| Crystal | Symmetry | System | Method | Result | lab value |
|---|---|---|---|---|---|
| RbO4Cl | F-43m | - | PBE | volume per atom 19.8 Å³/atom | volume 18.65 Å³/atom (diffraction) |
| hexagonal tantalum diboride | - | - | MACE-MPA-0 (machine-learned potential) | volume per atom 9.2 Å³/atom | volume 8.98 Å³/atom (diffraction) |
| Pb2HgH6 | I4/mmm, no. 139 | - | r2SCAN | volume per atom 12.6 Å³/atom | - |
| CdZnS2 | P3m1 | - | PBEsol | calculated minimum direct energy gap 1.315 eV | - |
| PbSn2C3 | P3m1, no. 156 | -1% uniaxial strain along [0001] | PBE+D3 | volume per atom 17.0 Å³/atom | - |
| InGaAlP3 | P3m1, no. 156 | - | WC | electron effective mass m* 0.12 m₀ | - |
| TiSi3O8 | P3, no. 143 | at 1.5 GPa | PBEsol | calculated minimum direct energy gap 4.463 eV | - |
| LaCo2Si | R-3m | - | LDA | average DOS within approximately ±0.2 eV of the Fermi level 0.843 states/eV per atom; average Fermi velocity 2.602 10⁵ m/s | - |
| PbTi2SnO6 | P4/mmm | - | PBEsol | ΔH_f -2.36 eV per atom | - |
| Ag2In3 | C2/m | at 0.5 GPa | PBEsol | cell parameter a 5.699 Å; cell parameter along the b axis 3.225 Å; c 11.54 Å; ρ 8.898 g/cm^3; mean nearest-neighbor separation 2.892 Å | - |
| indium fluoride | Pm-3m, no. 221 | -3% biaxial strain in the (110) plane | LDA | electron effective mass m* 0.41 m₀ | - |
| RhZr | Pm-3m | - | PBEsol | average DOS within approximately ±0.2 eV of the Fermi level 0.934 states/eV per atom; average Fermi velocity 5.584 10⁵ m/s | - |
| Sc3BBi | Pm-3m, no. 221 | - | PET-OMat-S (machine-learned potential) | G_Hill 62.31 GPa; Young's modulus (Voigt–Reuss–Hill average) 147.4 GPa; elastic stiffness constant C11 182.6 GPa; elastic stiffness constant C12 25.01 GPa; elastic stiffness constant C44 53.23 GPa; ν_H 0.183 | - |
| Mn3Co2Pt5 | P2/m, no. 10 | +1.12% shear strain between [001] and [010] | PBE | average DOS within approximately ±0.2 eV of the Fermi level 0.827 states/eV per atom; spin polarisation near the Fermi level -18.21 %; largest local spin magnetic moment μ_spin 3.633 Bohr magnetons; strain-induced change in total energy 0.423 meV per atom; σ_shear 0.854 GPa | - |
| anatase-type zirconia | - | -0.75% uniaxial strain along [001] | rigid-ion Morse (force field) | volume per atom 14.2 Å³/atom | unstrained ZrO2 (P21/c): volume 11.70 Å³/atom (diffraction) |
| In4NPAs2 | R3m, no. 160 | - | PBEsol | volume per atom 24.1 Å³/atom | - |